2H-SiC in P63mc | DFT-LDA | mean electronic relative permittivity 7.054 | long-wavelength refractive index (mean over directions) 2.656 | birefringence (extraordinary less ordinary index) 0.067; vs measured: electronic permittivity = 6.84 (along c, long-wavelength limit of Cauchy fit to measured indices), refractive index = 2.6686 (2H, at 500 nm); SiC (moissanite, P63mc): size of the birefringence = 0.043 (synthetic)
ordered Ge0.25Si0.75 in P2/m | DFT (r2SCAN) (remark: without LO-TO splitting) | top optical phonon 503 cm-1; vs measured: Ge0.25Si0.75 (diamond-type random alloy, Fd-3m): highest zone-centre phonon = 502 cm⁻¹ (film, 300 K, Raman scattering)
akimotoite (MgSiO3) in R-3, shear strain of +4.5% between the [11-20] and [0001] directions | DFT (r2SCAN) | energy relative to the unstrained cell 6.095 meV/atom | shear stress 4.950 GPa
MgZn5S6 in Pmm2 | DFT (r2SCAN) | density 3.749 g/cm³ | mean distance to the nearest neighbour 2.342 Å | lattice constant a 3.840 Å | lattice constant b 11.54 Å | lattice constant c 5.433 Å | mean distance from the S site to its 4 nearest neighbours 2.354 Å